formula, space group, theory, volume [Å³ per atom], observed
RhPt4, I4/m, r2SCAN, 15.0, -
LaSi, Cmcm, r2SCAN, 25.8, LaSi (Pnma): volume = 25.16 Å³/atom (diffraction)
Ta₅NbSi₄, P4/m, r2SCAN, 15.7, -
SrRuGe₃, I4mm, r²SCAN+SOC, 20.3, -
La₄YSn₃, I4/mcm, PBEsol, 30.0, -
TiSb₃P, Pm, HSE06, 23.5, -
SrBi₂O₆, P3̄1m, r2SCAN, 16.1, volume = 15.77 Å³/atom (diffraction)
Ti3Cu, P4/mmm, PET-OMat-S (machine-learned potential), 15.8, volume = 15.53 Å³/atom (diffraction)
SrCa₂Pd₂, P4/mbm, r2SCAN, 26.7, -
TiNbC, R3m, PBEsol, 13.3, -
MoBiF6, R-3, PBEsol, 17.3, -
VMoTaO₆, P4̄2₁m, PBEsol, 10.7, -
SbPTe₃, C2/m, rev-vdW-DF2, 30.0, -
Ru₂NiGa₃, P4/mmm, PET-OMat-S (machine-learned potential), 13.4, -
GaAl₃As₂Sb₂, Cm, HSE06, 26.0, -
CdGePAs, Cc, SevenNet-l3i5 (machine-learned potential), 24.7, -